Within r²SCAN+rVV10, Ti7C4Bi3 [Immm] (remark: the magnetic order is undecided) is found to have a net moment of 0.1 μB per atom.
Within r2SCAN meta-GGA, La4O5Te [I-4m2] is found to have an energy of formation of -3.4 eV per atom.
Within r2SCAN meta-GGA, TaMoN [P4/nmm] is found to have a volume of 12 Å³ per atom. Experimentally, TaMoN (P4/nmm) has a volume of 12.34 Å³/atom (diffraction).
WZ aluminium arsenide was studied in r²SCAN+rVV10, where its bulk modulus equals 77 GPa. Measurements on AlAs (zincblende, F-43m) find a bulk modulus of 77 GPa.